First-principles data

Formula, Space group, Case, Theory, Remark, Result, measured
Co5Ga4Al, P4/mmm, -1.5% uniaxial strain along [110], r²SCAN+rVV10, -, volume 11.3 Å³ per atom, -
AlB5V4, #38, at 1.5 GPa, r²SCAN, -, lattice constant a 2.950 Å; lattice constant b 3.011 Å; lattice constant c 21.25 Å; density 5.013 g/cm³; mean distance to the nearest neighbour 2.027 Å; shortest distance from V to its first shell of neighbours 2.161 Å, -
Y4Ru2NiGa, R-3m, -, r²SCAN, -, density 7.036 g/cm³; mean distance to the nearest neighbour 2.924 Å; lattice constant a 4.854 Å; lattice constant c 23.81 Å; mean distance from the Y site to its 14 nearest neighbours 3.172 Å, -
AuFe2NW, #123, on the lattice of CrFe2AuN, mBEEF, -, magnetic moment 1.02 μB per atom, -
Y3GaO6, Cmc21, +1.6% uniaxial strain along [100], PET-MAD-S 1.6+D3(BJ) (machine-learned potential), -, volume 13.3 Å³ per atom, -
AgCu4Ir, #156, -, MACE-MPA-0 (machine-learned potential), -, volume 13.6 Å³ per atom, -
Mn3NP, Cmcm, no spin, r²SCAN, doubtful, lattice constant b 9.708 Å, -
hcp rhodium metal, #194, -, GGA-PBEsol, -, lowest optical phonon at the zone centre (negative if imaginary) 156.9 cm⁻¹, -
Ag4AlGa3Te8, #5, -, HSE, -, formation energy -0.43 eV per atom, -
AuP2U, #139, -, HSE, -, density of states within about 0.2 eV of the Fermi level 0.256 states/eV per atom; spin polarisation near the Fermi level 17.53 %, -
CoCuPdPt, #99, spins up-up-down, OFR2, -, magnetic moment 0.20 μB per atom, -
GaIn3P4, #38, "+2.25% biaxial strain in the (001) plane, other dimensions held", GGA-PBEsol, without LO-TO splitting, highest zone-center phonon 321 cm⁻¹, -
AgF2H, #166, +2% biaxial strain in the (0001) plane, GGA-PBEsol, doubtful, hole mass (harmonic mean over directions) 4.465 m_e, -
Zn7Al3, C2/m, -, r²SCAN+SOC, -, density of states within about 0.2 eV of the Fermi level 0.286 states/eV per atom, -
Cr5Mo, #65, -, DFT-LDA, -, calculated band gap 0.00 eV, -
C10H12N2, #9, -, SCAN+rVV10, -, volume 8.3 Å³ per atom, "volume = 8.86 Å³/atom (100 K, diffraction)"